Computed values

r²SCAN gives HfIn2 (space group Cmmm) a cell volume per atom of 21.7 Å³/atom.
PET-OMat-S (machine-learned potential) gives BaAuIn2Si (space group Fmm2, orthorhombic) a cell volume per atom of 26.0 Å³/atom.
HSE gives Fe6MnCo2 (space group R-3, rhombohedral) (remark: doubtful) a cell volume per atom of 12.6 Å³/atom.
HSE gives Ti2MoP2 (space group P4/mbm, tetragonal) a cell volume per atom of 13.8 Å³/atom.
r²SCAN gives Ca5LaN4 (space group C2/m, monoclinic) a cell volume per atom of 20.5 Å³/atom.
GGA-PBEsol gives Cd3SnS2Se2 (space group Pmm2, orthorhombic) a cell volume per atom of 21.9 Å³/atom.
GGA-PBEsol gives Fr5Cl2I3 (space group C2/m, monoclinic) a cell volume per atom of 51.9 Å³/atom.
GGA-PBEsol gives Ti5Cu2Ni (space group I4/mmm, tetragonal) a cell volume per atom of 14.2 Å³/atom.
As measured, Sr3V2O8 (R-3m) has a volume of 14.10 Å³/atom (diffraction). HSE gives Sr3V2O8 (space group R-3m, rhombohedral) a cell volume per atom of 14.2 Å³/atom.
HSE gives Sr2OPo (space group P4/nmm) a cell volume per atom of 28.2 Å³/atom.
GGA-PBEsol predicts that Co2MgSi (space group Immm, orthorhombic) has a cell volume per atom of 11.2 Å³/atom.
PET-OMAD-S (machine-learned potential) predicts that BeCd3S4 (space group I-42m, tetragonal) has a cell volume per atom of 21.5 Å³/atom.
HSE gives AlBN2 (space group R3m, rhombohedral) a cell volume per atom of 8.1 Å³/atom.
GGA-PBEsol gives La3Ni2IrZn3 (space group P-6, hexagonal) a cell volume per atom of 19.5 Å³/atom.
GGA-PBEsol gives Pd5Cu4 (space group I4/mmm) a cell volume per atom of 13.2 Å³/atom.
As measured, BaNiF4 (Cmc21) has a volume of 14.59 Å³/atom (296 K, diffraction). PET-OMat-S (machine-learned potential) predicts that BaNiF4 (space group Cmc21, orthorhombic) has a cell volume per atom of 15.3 Å³/atom.
r²SCAN gives Mo12Rh3Pb (space group Fm-3, cubic) a cell volume per atom of 15.7 Å³/atom.
HSE06+D3(BJ) gives AlGaSe2 (space group Cm, monoclinic) a cell volume per atom of 23.8 Å³/atom.
MACE-MPA-0 (machine-learned potential) predicts that Ni2Cu (space group I41/amd, tetragonal) has a cell volume per atom of 11.3 Å³/atom.
DFT-LDA gives CsKNH5 (space group Cm) a cell volume per atom of 15.9 Å³/atom.
r²SCAN predicts that AgAu3Hg4S4 (space group P-1, triclinic) has a cell volume per atom of 24.8 Å³/atom.
GGA-PBEsol gives Pd3Ni4 (space group R3m, rhombohedral) a cell volume per atom of 12.4 Å³/atom.
r²SCAN gives Ba2CaF6 (space group Immm) a cell volume per atom of 17.5 Å³/atom.
r2SCAN+SOC predicts that SrCaPtAl (space group R3m, rhombohedral) has a cell volume per atom of 31.7 Å³/atom.